Calculated properties

hybrid DFT (HSE06) gives orthorhombic Tc₂Ca₃O₇ in Cmc2₁ a cell volume per atom of 12.3 Å³/atom.
r²SCAN+rVV10 predicts that tetragonal LiBrO₄ in I4̄ has a cell volume per atom of 15.7 Å³/atom.
DFT (r2SCAN) predicts that cubic Th₂C in Fd3̄m has a cell volume per atom of 25.0 Å³/atom.
DFT (r2SCAN) gives tetragonal Cs₂PBr₅ in I4mm a cell volume per atom of 39.4 Å³/atom.
r²SCAN+rVV10 gives monoclinic MnCuP₂Se₆ in C2 a cell volume per atom of 22.6 Å³/atom.
r²SCAN+rVV10 predicts that orthorhombic PbTlSe₂ in Pmmn has a cell volume per atom of 27.9 Å³/atom.
revTPSS gives La2Rh3Ga in R-3m a cell volume per atom of 18.6 Å³/atom.
r²SCAN+rVV10 predicts that tetragonal Ca₄Sb₂Te in I4̄2d has a cell volume per atom of 30.0 Å³/atom.
DFT (r2SCAN) gives rhombohedral MgB₉N in R3̄m a cell volume per atom of 7.9 Å³/atom. In experiments on MgB9N (R-3m), the volume is 7.96 Å³/atom (293 K, diffraction).
DFT (r2SCAN) predicts that ReN2 in P21/c has a cell volume per atom of 8.9 Å³/atom.
DFT (r2SCAN) gives orthorhombic Pt₃Fe₅ in Cmmm a cell volume per atom of 13.6 Å³/atom.
hybrid DFT (HSE06) predicts that monoclinic RuZnLaSrO₆ in Pc has a cell volume per atom of 12.3 Å³/atom.
DFT (r2SCAN) predicts that KH in Fm-3m has a cell volume per atom of 22.6 Å³/atom. In experiments on it, the volume is 23.15 Å³/atom (diffraction).
r²SCAN+U gives triclinic W₂ZnCuO₈ in P1̄ a cell volume per atom of 11.0 Å³/atom.
r²SCAN+rVV10 gives rock-salt NaF in Fm-3m a cell volume per atom of 11.9 Å³/atom. Experimentally, it has a volume of 12.49 Å³/atom (341 K, diffraction).
DFT (r2SCAN) predicts that Mn2Pt5Ga in Cmmm has a cell volume per atom of 14.9 Å³/atom.
DFT (r2SCAN) gives Ni4Au2Si7 in C2/m a cell volume per atom of 13.8 Å³/atom.
DFT (r2SCAN) predicts that orthorhombic potassium stannate in Pnma has a cell volume per atom of 17.4 Å³/atom. When K2SnO3 (Pnma) is measured, the volume is 17.66 Å³/atom (diffraction).
revTPSS gives orthorhombic MnLaSi₂ in Cmcm a cell volume per atom of 18.1 Å³/atom. In the lab, it shows a volume of 18.86 Å³/atom (293 K, diffraction).
DFT (r2SCAN) gives KCu4As2 in R-3m a cell volume per atom of 17.8 Å³/atom.
DFT (r2SCAN) gives Pd5Se8 in F-43m a cell volume per atom of 22.2 Å³/atom.
r²SCAN+rVV10 predicts that K3NaSn3Se8 in P4/nbm has a cell volume per atom of 30.0 Å³/atom.
DFT (r2SCAN) gives tetragonal Zn₂GeS₄ in I4̄ a cell volume per atom of 20.7 Å³/atom.
r²SCAN+U predicts that tetragonal V₂TiO₆ in P4₂/mnm has a cell volume per atom of 10.0 Å³/atom.
r²SCAN+rVV10 predicts that tetragonal ordered AlSb₀.₅As₀.₅ in P4̄m2 has a cell volume per atom of 25.8 Å³/atom.
DFT (r2SCAN) predicts that cubic YNaK₂F₆ has a cell volume per atom of 16.6 Å³/atom.
DFT (r2SCAN) predicts that TiSe5 in Cmcm has a cell volume per atom of 25.6 Å³/atom.
r²SCAN+U predicts that Li2Mn3F8 in R-3m has a cell volume per atom of 12.3 Å³/atom.
r²SCAN+rVV10 predicts that monoclinic PbI₂Cl₂ in C2/c has a cell volume per atom of 37.2 Å³/atom.
r²SCAN+rVV10 predicts that tetragonal TlInSe2 in I4/mcm has a cell volume per atom of 27.9 Å³/atom. Experiment gives it a volume of 27.90 Å³/atom (diffraction).
DFT (r2SCAN) predicts that tetragonal BeMgSi₂Sb₄ in I4̄ has a cell volume per atom of 27.4 Å³/atom.
DFT (r2SCAN) predicts that trigonal ordered Ba₀.₅Sr₀.₅CaSiO₄ in P3̄ has a cell volume per atom of 14.9 Å³/atom.